DFT results

* wurtzite BP [P63mc]: Boltzmann equation in the hybrid HSE06 share of the lattice thermal conductivity that is tunnelling between modes at 300 K by the Boltzmann equation in HSE06 0.01 %, ratio of the best direction's lattice thermal conductivity to the worst's at 300 K by the Boltzmann equation in HSE06 1.24, lattice thermal conductivity in HSE06 at 300 K in the worst direction 408.1 W/(m K), mean width of the phonons, as a share of their frequency, at 300 K by the Boltzmann equation in HSE06 0.14 %, mean lattice thermal conductivity at 300 K by the Boltzmann equation in HSE06 472.32 W/(m K); vs lab value: BP (cubic, F-43m): thermal conductivity = 500 W/(m K) (298 K)
* monoclinic vanadium trioxide [No. 15]: Boltzmann equation in the hybrid HSE06 share of the lattice thermal conductivity that is tunnelling between modes at 300 K by the Boltzmann equation in HSE06 1.65 %, mean width of the phonons, as a share of their frequency, in HSE06 at 300 K 1.0 %
* rhombohedral Ba2Zr7O16 [No. 148]: Boltzmann equation in the hybrid HSE06 share of the lattice thermal conductivity that is tunnelling between modes at 300 K by the Boltzmann equation in HSE06 14.72 %, ratio of the best direction's lattice thermal conductivity to the worst's at 300 K by the Boltzmann equation in HSE06 1.31, lattice thermal conductivity in its worst direction at 300 K by the Boltzmann equation in HSE06 4.32 W/(m K), mean width of the phonons, as a share of their frequency, at 300 K by the Boltzmann equation in HSE06 2.69 %, mean lattice thermal conductivity at 300 K by the Boltzmann equation in HSE06 4.77 W/(m K), mean lattice thermal conductivity in HSE06 at 300 K in grains of 20 nm 2.25 W/(m K)
* Ca2Sb2O7 [Imma]: Boltzmann equation in the hybrid HSE06 share of the lattice thermal conductivity that is tunnelling between modes at 300 K by the Boltzmann equation in HSE06 23.92 %, ratio of the best direction's lattice thermal conductivity to the worst's at 300 K by the Boltzmann equation in HSE06 1.36, lattice thermal conductivity in its worst direction at 300 K by the Boltzmann equation in HSE06 2.41 W/(m K), mean width of the phonons, as a share of their frequency, in HSE06 at 300 K 4.8 %, mean lattice thermal conductivity in HSE06 at 300 K 2.81 W/(m K)
* orthorhombic Zn2BeO3 [No. 44]: Boltzmann equation in the hybrid HSE06 share of the lattice thermal conductivity that is tunnelling between modes at 300 K by the Boltzmann equation in HSE06 1.48 %, ratio of the best direction's lattice thermal conductivity to the worst's at 300 K by the Boltzmann equation in HSE06 1.15, lattice thermal conductivity in its worst direction at 300 K by the Boltzmann equation in HSE06 20.35 W/(m K), mean width of the phonons, as a share of their frequency, at 300 K by the Boltzmann equation in HSE06 1.19 %, mean lattice thermal conductivity in HSE06 at 300 K 22.3 W/(m K)
* TaSb3O8 [Pc]: Boltzmann equation in the hybrid HSE06 share of the lattice thermal conductivity that is tunnelling between modes at 300 K by the Boltzmann equation in HSE06 16.73 %, ratio of the lattice thermal conductivity in HSE06 at 300 K in the best direction to that in the worst 1.54, lattice thermal conductivity in HSE06 at 300 K in the worst direction 2.66 W/(m K), mean width of the phonons, as a share of their frequency, in HSE06 at 300 K 2.6 %, mean lattice thermal conductivity at 300 K by the Boltzmann equation in HSE06 3.36 W/(m K)
* YMoN3 [C2/c]: Boltzmann equation in the hybrid HSE06 share of the lattice thermal conductivity that is tunnelling between modes at 300 K by the Boltzmann equation in HSE06 5.41 %, ratio of the best direction's lattice thermal conductivity to the worst's at 300 K by the Boltzmann equation in HSE06 1.91, lattice thermal conductivity in its worst direction at 300 K by the Boltzmann equation in HSE06 5.11 W/(m K), mean width of the phonons, as a share of their frequency, at 300 K by the Boltzmann equation in HSE06 1.74 %, mean lattice thermal conductivity in HSE06 at 300 K 7.05 W/(m K)
* orthorhombic CuGaSeS [No. 24]: Boltzmann equation in the hybrid HSE06 share of the lattice thermal conductivity that is tunnelling between modes at 300 K by the Boltzmann equation in HSE06 2.08 %, ratio of the lattice thermal conductivity in HSE06 at 300 K in the best direction to that in the worst 1.08, lattice thermal conductivity in HSE06 at 300 K in the worst direction 6.32 W/(m K), mean width of the phonons, as a share of their frequency, in HSE06 at 300 K 2.9 %, mean lattice thermal conductivity at 300 K by the Boltzmann equation in HSE06 6.60 W/(m K)
* Ca3Mn2O7 [Cmc21]: Boltzmann equation in the hybrid HSE06 share of the lattice thermal conductivity that is tunnelling between modes at 300 K by the Boltzmann equation in HSE06 17.02 %, mean width of the phonons, as a share of their frequency, at 300 K by the Boltzmann equation in HSE06 2.39 %
* layered perovskite Ca3Ti2O7: Boltzmann equation in the hybrid HSE06 share of the lattice thermal conductivity that is tunnelling between modes at 300 K by the Boltzmann equation in HSE06 32.33 %, ratio of the best direction's lattice thermal conductivity to the worst's at 300 K by the Boltzmann equation in HSE06 1.09, lattice thermal conductivity in its worst direction at 300 K by the Boltzmann equation in HSE06 3.28 W/(m K), mean width of the phonons, as a share of their frequency, at 300 K by the Boltzmann equation in HSE06 3.86 %, mean lattice thermal conductivity in HSE06 at 300 K 3.48 W/(m K)
* ilmenite NaSbO3 [R-3]: Boltzmann equation in the hybrid HSE06 share of the lattice thermal conductivity that is tunnelling between modes at 300 K by the Boltzmann equation in HSE06 2.30 %, ratio of the best direction's lattice thermal conductivity to the worst's at 300 K by the Boltzmann equation in HSE06 3.93, lattice thermal conductivity in its worst direction at 300 K by the Boltzmann equation in HSE06 3.13 W/(m K), mean width of the phonons, as a share of their frequency, at 300 K by the Boltzmann equation in HSE06 1.48 %, mean lattice thermal conductivity in HSE06 at 300 K 9.24 W/(m K)
* monoclinic Al4SiO8 [No. 12]: Boltzmann equation in the hybrid HSE06 share of the lattice thermal conductivity that is tunnelling between modes at 300 K by the Boltzmann equation in HSE06 1.94 %, ratio of the best direction's lattice thermal conductivity to the worst's at 300 K by the Boltzmann equation in HSE06 2.48, lattice thermal conductivity in its worst direction at 300 K by the Boltzmann equation in HSE06 17.24 W/(m K), mean width of the phonons, as a share of their frequency, in HSE06 at 300 K 1.0 %, mean lattice thermal conductivity at 300 K by the Boltzmann equation in HSE06 28.22 W/(m K)
* Sr3Ga3N5 [P-1]: Boltzmann equation in the hybrid HSE06 share of the lattice thermal conductivity that is tunnelling between modes at 300 K by the Boltzmann equation in HSE06 10.00 %, ratio of the lattice thermal conductivity in HSE06 at 300 K in the best direction to that in the worst 1.35, lattice thermal conductivity in HSE06 at 300 K in the worst direction 3.13 W/(m K), mean width of the phonons, as a share of their frequency, in HSE06 at 300 K 2.0 %, mean lattice thermal conductivity at 300 K by the Boltzmann equation in HSE06 3.53 W/(m K)
* AgO [P21/c]: Boltzmann equation in the hybrid HSE06 share of the lattice thermal conductivity that is tunnelling between modes at 300 K by the Boltzmann equation in HSE06 1.44 %, ratio of the best direction's lattice thermal conductivity to the worst's at 300 K by the Boltzmann equation in HSE06 1.86, lattice thermal conductivity in its worst direction at 300 K by the Boltzmann equation in HSE06 6.66 W/(m K), mean width of the phonons, as a share of their frequency, at 300 K by the Boltzmann equation in HSE06 1.23 %, mean lattice thermal conductivity in HSE06 at 300 K 9.4 W/(m K)
* rhombohedral ZnGaAsS [No. 160]: Boltzmann equation in the hybrid HSE06 share of the lattice thermal conductivity that is tunnelling between modes at 300 K by the Boltzmann equation in HSE06 0.52 %, ratio of the best direction's lattice thermal conductivity to the worst's at 300 K by the Boltzmann equation in HSE06 1.03, lattice thermal conductivity in its worst direction at 300 K by the Boltzmann equation in HSE06 19.64 W/(m K), mean width of the phonons, as a share of their frequency, at 300 K by the Boltzmann equation in HSE06 1.41 %, mean lattice thermal conductivity at 300 K by the Boltzmann equation in HSE06 19.98 W/(m K), mean lattice thermal conductivity in HSE06 at 300 K in grains of 20 nm 3.78 W/(m K)
* Ag2CdZn3Ga2S8 [P1]: Boltzmann equation in the hybrid HSE06 share of the lattice thermal conductivity that is tunnelling between modes at 300 K by the Boltzmann equation in HSE06 3.20 %, ratio of the best direction's lattice thermal conductivity to the worst's at 300 K by the Boltzmann equation in HSE06 1.09, lattice thermal conductivity in its worst direction at 300 K by the Boltzmann equation in HSE06 3.72 W/(m K), mean width of the phonons, as a share of their frequency, at 300 K by the Boltzmann equation in HSE06 2.06 %, mean lattice thermal conductivity in HSE06 at 300 K 3.9 W/(m K)
* chalcopyrite BeSiAs2: Boltzmann equation in the hybrid HSE06 share of the lattice thermal conductivity that is tunnelling between modes at 300 K by the Boltzmann equation in HSE06 0.00 %, ratio of the best direction's lattice thermal conductivity to the worst's at 300 K by the Boltzmann equation in HSE06 1.03, lattice thermal conductivity in its worst direction at 300 K by the Boltzmann equation in HSE06 137.84 W/(m K), mean width of the phonons, as a share of their frequency, at 300 K by the Boltzmann equation in HSE06 0.20 %, mean lattice thermal conductivity in HSE06 at 300 K 139.1 W/(m K)
* stannite-type CuZn2GaS4: Boltzmann equation in the hybrid HSE06 share of the lattice thermal conductivity that is tunnelling between modes at 300 K by the Boltzmann equation in HSE06 1.66 %, ratio of the best direction's lattice thermal conductivity to the worst's at 300 K by the Boltzmann equation in HSE06 1.05, lattice thermal conductivity in its worst direction at 300 K by the Boltzmann equation in HSE06 14.59 W/(m K), mean width of the phonons, as a share of their frequency, at 300 K by the Boltzmann equation in HSE06 2.58 %, mean lattice thermal conductivity in HSE06 at 300 K 14.84 W/(m K)
* Mg2(BO3)F [Pnma]: Boltzmann equation in the hybrid HSE06 share of the lattice thermal conductivity that is tunnelling between modes at 300 K by the Boltzmann equation in HSE06 9.56 %, ratio of the best direction's lattice thermal conductivity to the worst's at 300 K by the Boltzmann equation in HSE06 1.65, lattice thermal conductivity in its worst direction at 300 K by the Boltzmann equation in HSE06 6.61 W/(m K), mean width of the phonons, as a share of their frequency, at 300 K by the Boltzmann equation in HSE06 1.79 %, mean lattice thermal conductivity at 300 K by the Boltzmann equation in HSE06 8.30 W/(m K), mean lattice thermal conductivity in HSE06 at 300 K in grains of 20 nm 4.61 W/(m K)
* orthorhombic SnVO4 [No. 65]: Boltzmann equation in the hybrid HSE06 share of the lattice thermal conductivity that is tunnelling between modes at 300 K by the Boltzmann equation in HSE06 2.35 %, mean width of the phonons, as a share of their frequency, at 300 K by the Boltzmann equation in HSE06 2.20 %
* rhombohedral Ca4GeO6 [No. 167]: Boltzmann equation in the hybrid HSE06 share of the lattice thermal conductivity that is tunnelling between modes at 300 K by the Boltzmann equation in HSE06 14.11 %, ratio of the best direction's lattice thermal conductivity to the worst's at 300 K by the Boltzmann equation in HSE06 1.50, lattice thermal conductivity in HSE06 at 300 K in the worst direction 4.16 W/(m K), mean width of the phonons, as a share of their frequency, at 300 K by the Boltzmann equation in HSE06 2.16 %, mean lattice thermal conductivity at 300 K by the Boltzmann equation in HSE06 4.86 W/(m K)
* tetragonal Ga2GeSe [No. 122]: Boltzmann equation in the hybrid HSE06 share of the lattice thermal conductivity that is tunnelling between modes at 300 K by the Boltzmann equation in HSE06 2.10 %, ratio of the best direction's lattice thermal conductivity to the worst's at 300 K by the Boltzmann equation in HSE06 1.02, lattice thermal conductivity in its worst direction at 300 K by the Boltzmann equation in HSE06 8.94 W/(m K), mean width of the phonons, as a share of their frequency, at 300 K by the Boltzmann equation in HSE06 1.27 %, mean lattice thermal conductivity at 300 K by the Boltzmann equation in HSE06 9.08 W/(m K), mean lattice thermal conductivity in HSE06 at 300 K in grains of 20 nm 2.565 W/(m K)
* 3R-copper indium oxide: Boltzmann equation in the hybrid HSE06 share of the lattice thermal conductivity that is tunnelling between modes at 300 K by the Boltzmann equation in HSE06 0.32 %, ratio of the best direction's lattice thermal conductivity to the worst's at 300 K by the Boltzmann equation in HSE06 1.56, lattice thermal conductivity in its worst direction at 300 K by the Boltzmann equation in HSE06 26.80 W/(m K), mean width of the phonons, as a share of their frequency, at 300 K by the Boltzmann equation in HSE06 1.14 %, mean lattice thermal conductivity in HSE06 at 300 K 31.83 W/(m K)
* wolframite-type manganese(II) molybdate: Boltzmann equation in the hybrid HSE06 share of the lattice thermal conductivity that is tunnelling between modes at 300 K by the Boltzmann equation in HSE06 13.19 %, mean width of the phonons, as a share of their frequency, in HSE06 at 300 K 3.4 %
* monoclinic aluminium niobate [No. 12]: Boltzmann equation in the hybrid HSE06 share of the lattice thermal conductivity that is tunnelling between modes at 300 K by the Boltzmann equation in HSE06 2.37 %, ratio of the best direction's lattice thermal conductivity to the worst's at 300 K by the Boltzmann equation in HSE06 1.45, lattice thermal conductivity in its worst direction at 300 K by the Boltzmann equation in HSE06 15.04 W/(m K), mean width of the phonons, as a share of their frequency, in HSE06 at 300 K 1.3 %, mean lattice thermal conductivity at 300 K by the Boltzmann equation in HSE06 17.39 W/(m K); vs lab value: thermal conductivity = 2 W/(m K) (polycrystal, 90.6% dense, 298 K, laser flash with DSC heat capacity)
* trigonal ZnHfN2 [No. 156]: Boltzmann equation in the hybrid HSE06 share of the lattice thermal conductivity that is tunnelling between modes at 300 K by the Boltzmann equation in HSE06 2.04 %, ratio of the best direction's lattice thermal conductivity to the worst's at 300 K by the Boltzmann equation in HSE06 1.17, lattice thermal conductivity in its worst direction at 300 K by the Boltzmann equation in HSE06 9.08 W/(m K), mean width of the phonons, as a share of their frequency, at 300 K by the Boltzmann equation in HSE06 2.91 %, mean lattice thermal conductivity at 300 K by the Boltzmann equation in HSE06 10.08 W/(m K), mean lattice thermal conductivity in HSE06 at 300 K in grains of 20 nm 3.97 W/(m K)
* tetragonal Sr2TaVO6 [No. 87]: Boltzmann equation in the hybrid HSE06 share of the lattice thermal conductivity that is tunnelling between modes at 300 K by the Boltzmann equation in HSE06 11.07 %, mean width of the phonons, as a share of their frequency, in HSE06 at 300 K 2.8 %
* triclinic GeV2O6 [No. 2]: Boltzmann equation in the hybrid HSE06 share of the lattice thermal conductivity that is tunnelling between modes at 300 K by the Boltzmann equation in HSE06 3.70 %, mean width of the phonons, as a share of their frequency, at 300 K by the Boltzmann equation in HSE06 2.02 %
* monoclinic Cu2HgSiTe2Se2 [No. 5]: Boltzmann equation in the hybrid HSE06 share of the lattice thermal conductivity that is tunnelling between modes at 300 K by the Boltzmann equation in HSE06 5.29 %, ratio of the best direction's lattice thermal conductivity to the worst's at 300 K by the Boltzmann equation in HSE06 1.31, lattice thermal conductivity in its worst direction at 300 K by the Boltzmann equation in HSE06 1.36 W/(m K), mean width of the phonons, as a share of their frequency, at 300 K by the Boltzmann equation in HSE06 3.38 %, mean lattice thermal conductivity in HSE06 at 300 K 1.62 W/(m K)
* rhombohedral ZnAl4As4Se [No. 160]: Boltzmann equation in the hybrid HSE06 share of the lattice thermal conductivity that is tunnelling between modes at 300 K by the Boltzmann equation in HSE06 0.00 %, ratio of the best direction's lattice thermal conductivity to the worst's at 300 K by the Boltzmann equation in HSE06 1.84, lattice thermal conductivity in its worst direction at 300 K by the Boltzmann equation in HSE06 14.73 W/(m K), mean width of the phonons, as a share of their frequency, at 300 K by the Boltzmann equation in HSE06 0.50 %, mean lattice thermal conductivity in HSE06 at 300 K 23.0 W/(m K)
* rhombohedral Sc6TeO12 [No. 148]: Boltzmann equation in the hybrid HSE06 share of the lattice thermal conductivity that is tunnelling between modes at 300 K by the Boltzmann equation in HSE06 9.22 %, ratio of the best direction's lattice thermal conductivity to the worst's at 300 K by the Boltzmann equation in HSE06 1.36, lattice thermal conductivity in HSE06 at 300 K in the worst direction 7.10 W/(m K), mean width of the phonons, as a share of their frequency, at 300 K by the Boltzmann equation in HSE06 1.86 %, mean lattice thermal conductivity at 300 K by the Boltzmann equation in HSE06 7.92 W/(m K)
* tetragonal AgIn2SbTe2 [No. 119]: Boltzmann equation in the hybrid HSE06 share of the lattice thermal conductivity that is tunnelling between modes at 300 K by the Boltzmann equation in HSE06 2.14 %, ratio of the best direction's lattice thermal conductivity to the worst's at 300 K by the Boltzmann equation in HSE06 1.64, lattice thermal conductivity in its worst direction at 300 K by the Boltzmann equation in HSE06 2.16 W/(m K), mean width of the phonons, as a share of their frequency, at 300 K by the Boltzmann equation in HSE06 2.99 %, mean lattice thermal conductivity in HSE06 at 300 K 3.1 W/(m K)